orthorhombic Lu2SCl4 (Pnna) by r²SCAN+U ΔSCF, scaled to measurement → est. first 4f-to-5d transition energy of Ce(III) in absorption 3.37 eV
K4Li2Ba3Mg3H18 (P-3m1), site: Ba1 by PBEsol ΔSCF, scaled to measurement → est. first 4f-to-5d transition energy of Ce(III) in absorption 2.18 eV